Task: estimate the DFT-PBEsol result for tetragonal Al8Cu4Y (space group I4/mmm) (+1.5% biaxial strain parallel to (001)).
Answer: unit cell dimension a 8.861 angstrom, lattice constant c 5.051 angstrom, calculated density 4.680 g/cm3, average nearest-neighbor distance 2.632 angstrom, shortest Y nearest-neighbour distance 3.084 angstrom and longest Y bond length in the first coordination shell 3.378 angstrom
Measurements on unstrained Al8Cu4Y (Mn12Th type, I4/mmm) find a = 8.748, c = 5.146 Å.

Q: What does WC give for Ti2SiGe (space group Pmmm) (+3% shear strain between [010] and [001])?
A: The calculated energy band gap is 0.0 eV.

Q: What does AM05 give for cubic ordered Hf0.25Zr0.75Se2 (space group P-43m)?
A: The effective mass of electrons is 0.23 mₑ.

Task: estimate the r²SCAN+SOC result for Au2In3Sn (space group R-3m) (R-3m order with 50% unlike pairs) (remark: doubtful: it includes the strain energy of another functional's geometry).
Answer: configurational energy (R3m ordering taken as zero) -0.283 meV/atom

Q: What does DFT-PBEsol give for 4H-Ge (space group P6_3/mmc) (-4.5% biaxial strain parallel to (0001), zero out-of-plane strain)?
A: The lowest ω_opt(Γ) (< 0 if imaginary) is 43.46 1/cm.

Task: estimate the MACE-MPA-0 (machine-learned potential) result for orthorhombic Al3Cu3Co (space group Imm2).
Answer: lowest ω_opt(Γ) (< 0 if imaginary) 87.14 1/cm

Task: estimate the PBE+D3(BJ) result for tetragonal BeLiP (space group P4/nmm) (at the lattice parameters of LiBeAs).
Answer: calculated energy band gap 1.2 eV

Q: What does MACE-MPA-0 (machine-learned potential) give for orthorhombic TiZr2Pb3O9 (space group Amm2) (-3% biaxial strain parallel to (100))?
A: The mean atomic volume is 14 A^3/atom.

Q: What does MACE-MPA-0 (machine-learned potential) give for Pb2LaIrO6 (space group R-3)?
A: The compression modulus is 80 GPa.

Task: estimate the DFT (LDA) result for trigonal Si4C3Ge (space group P3m1).
Answer: electronic density of states near the Fermi level (within about 0.2 eV) 0.209 states/eV per atom

Q: What does PET-OMat-S+D3(BJ) (machine-learned potential) give for monoclinic ordered Sc0.75In0.25N (space group P2_1/m)?
A: The mean atomic volume is 12 A^3/atom.

Task: estimate the MACE-MPA-0 (machine-learned potential) result for W2CGe (space group P63/mmc).
Answer: compression modulus 227 GPa

Q: What does DFT (LDA) give for monoclinic W3Ti (space group P2/m) (uniaxial strain ∥ [001]: +1.5%)?
A: The unit cell dimension a is 2.713 angstrom, the b lattice parameter is 4.375 angstrom, the lattice constant c is 5.230 angstrom, the calculated density is 16.30 g/cm3, the average nearest-neighbor distance is 2.695 angstrom and the shortest Ti nearest-neighbour distance is 2.699 angstrom.

Task: estimate the GFN1-xTB (tight binding) result for monoclinic AlGa6N7 (space group C2/m).
Answer: mean atomic volume 11 A^3/atom

Task: estimate the rev-vdW-DF2 result for CdI2-type FeBr2 (space group P-3m1).
Answer: mean atomic volume 24 A^3/atom
In the lab, it shows a volume of 25.63 Å³/atom (293 K, diffraction).

Q: What does PET-OMat-S (machine-learned potential) give for monoclinic AlIn5P6 (space group Pm)?
A: The E_f is -0.3 eV per atom.

Q: What does DFT-PBEsol give for rhombohedral ordered In0.4Al0.6As0.6Sb0.4 (space group R3m)?
A: The calculated density is 4.719 g/cm3, the average nearest-neighbor distance is 2.549 angstrom, the unit cell dimension a is 4.261 angstrom, the lattice constant c is 52.30 angstrom and the In-site bond length averaged over the 4 nearest neighbours is 2.705 angstrom.

Q: What does DFT (LDA) give for monoclinic AlIn5PSb5 (space group Cm) (uniaxial strain ∥ [100]: +1%)?
A: The longest P bond length in the first coordination shell is 2.623 angstrom and the average lateral strain is -0.340 %.

Q: What does DFT-PBEsol give for hexagonal WZrC2 (space group P-6m2) (-1% biaxial strain parallel to (0001))?
A: The mean atomic volume is 11 A^3/atom.

Task: estimate the GW (G₀W₀@PBE) result for InAlPSb (space group Pmm2).
Answer: calculated minimum direct band gap 0.669 eV

Q: What does DFT (LDA) give for tetragonal ordered Ga0.5In0.5BAs2 (space group P4/mmm) (remark: doubtful: it includes the strain energy of another functional's geometry)?
A: The E_f is 0.8 eV per atom.

Q: What does rVV10 give for tetragonal MnScBC (space group P4mm)?
A: The electronic density of states near the Fermi level (within about 0.2 eV) is 0.669 states/eV per atom, the spin polarization ratio near the Fermi energy is 14.28 % and the maximum atom-resolved spin moment is 0.964 μ_B.

Q: What does DFT (LDA) give for 3R-WS2 (space group R3m) (uniaxial strain ∥ [0001]: -1%)?
A: The effective mass of electrons is 0.50 mₑ.

Task: estimate the vdW-DF-cx result for rhombohedral SnC (space group R3m) (+1.5% biaxial strain parallel to (0001)).
Answer: calculated minimum direct band gap 0.481 eV